First-principles data

Q: What does TM give for Ba4Sr2Te5S in #8 (remark: doubtful: it includes the strain energy of another functional's geometry)?
A: The formation energy referenced to the P-3m1 phases of Ba2SrS3 and Ba2SrTe3 is 23.61 meV atom⁻¹.

Task: estimate the optB88-vdW result for Pb2ZrTiO6 in #8 (-4.5% (010) biaxial strain).
Answer: volume per atom 13.1 Å^3/atom

Task: estimate the r2SCAN meta-GGA result for Ca3MgSc2Ag6 in I4mm.
Answer: mass per unit volume 5.521 g/cc, average nearest-neighbour interatomic distance 2.982 Å, lattice constant a 4.985 Å, length of lattice vector c 21.34 Å, average distance from Ca to its 14 nearest neighbors 3.333 Å and average distance from Mg to its 14 nearest neighbors 3.251 Å

Task: estimate the DFT (PBEsol) result for NiCu2Al in #123 (fixed TiCu2Al cell).
Answer: bulk resistivity × MFP, directional mean 10.42 10⁻¹⁶ Ω m², product of resistivity and electron mean free path in the ab plane 8.881 10⁻¹⁶ Ω m² and c-axis resistivity–mean free path product 15.92 10⁻¹⁶ Ω m²

Task: estimate the r2SCAN meta-GGA result for LaAuOS in Cmme.
Answer: hole effective mass (harmonic mean over directions) 0.337 m0, modulus of rigidity (Hill average) 34.17 GPa, Young's modulus (Voigt–Reuss–Hill average) 90.23 GPa, Poisson's ratio (Voigt–Reuss–Hill average) 0.320 and polycrystalline P-wave velocity 3.975 km s⁻¹

Task: estimate the r2SCAN meta-GGA result for Sc5BN6 in P2/m.
Answer: ΔEf -1.48 eV per atom

Task: estimate the r²SCAN+D3(BJ)+SOC result for 3R-WS2 in R3m.
Answer: volume per atom 18.0 Å^3/atom
Experimentally, it has a volume of 17.74 Å³/atom (diffraction).

Q: What does r²SCAN+rVV10 give for Hf3Se3S2Te in P1 (remark: without LO-TO splitting)?
A: The ω_max(Γ) is 305 cm^-1.

Q: What does PET-OMAD-S (machine-learned potential) give for PbCdSe2 in #26?
A: The volume per atom is 31.7 Å^3/atom.

Q: What does Stillinger-Weber (force field) give for Cd3SSeTe in #156?
A: The modulus of rigidity (Hill average) is 27.52 GPa, the Young's modulus (Voigt–Reuss–Hill average) is 69.77 GPa, the C11 is 86.01 GPa, the C12 is 31.09 GPa, the C13 is 30.04 GPa and the C33 is 96.77 GPa.

Q: What does r2SCAN meta-GGA give for MoWO6 in Cmm2?
A: The highest zone-center phonon frequency of the computed cell is 1037 cm^-1.

Q: What does SevenNet-0 (machine-learned potential) give for CsClF6 in #166?
A: The ΔEf is -1.24 eV per atom.